According to SevenNet-l3i5 (machine-learned potential), BaSrRu2O6 (space group P4/mmm) (-1.5% biaxial strain in the (001) plane) has a strain energy of 5.009 meV/atom and an average in-plane normal stress (+ tensile, − compressive) of -4.133 GPa. According to rVV10, SnGeS2 (space group Pmn21) has a hole eff. mass (directional harmonic avg.) of 0.378 m_0, a Hill-averaged shear modulus GH of 18.47 GPa, a Hill-averaged Young's modulus of 46.30 GPa and a polycrystalline Poisson's ratio ν (Hill average) of 0.254. According to PBE, TaP (space group I4₁md) has a mean atomic volume of 16 Å3/atom. At the PBEsol level, Sn₃PbSeS₃ (space group Imma) shows a Hill-averaged shear modulus GH of 31.72 GPa, a Hill-averaged Young's modulus of 80.82 GPa, a maximum zone-centre vibrational frequency of the computational cell of 237.2 cm^-1, an energy relative to the ordered P4/mmm structure of -5.354 meV/atom, a polycrystalline Poisson's ratio ν (Hill average) of 0.274 and a longitudinal sound velocity vl (polycrystalline) of 4.064 km/s. According to PBE+D3(BJ), Ga₃NSe₃ (space group P6̄2m) has a hole eff. mass (directional harmonic avg.) of 1.843 m_0. According to r2SCAN, LiMn₂O₄ (space group Fd3̄m) has a mean atomic volume of 9 Å3/atom. Experimentally, it has a volume of 9.99 Å³/atom (diffraction). At the EAM (force field) level, AuCuPd (space group P2/m) (shear strain of +2.4% between the [100] and [010] directions) (remark: doubtful: it relaxed to a cell whose proportions differ from the given one's by over 8%) shows a strain energy of 1.175 meV/atom and a shear component of the stress tensor of 1.059 GPa. According to PBEsol, NbW2C3 (space group P3m1) (P3m1 order with 17% unlike pairs) has a mean atomic volume of 13 Å3/atom. According to PET-MAD-S 1.6 (machine-learned potential), SiSn (space group Pmma) ((001) biaxial strain, ε∥ = -2.4%, ε⊥ = 0) has a lowest zone-center optical phonon frequency (negative if imaginary) of 72.19 cm^-1. According to revPBE, B20 CoSi (space group P2₁3) has a mean atomic volume of 11 Å3/atom. According to PBE, Ta₄GeC₃ (space group P4̄3m) has a mean atomic volume of 16 Å3/atom. According to LAK, cubic SrTiO₃ (space group Pm3̄m) has a mean atomic volume of 12 Å3/atom. Experiment gives it a volume of 11.91 Å³/atom (diffraction).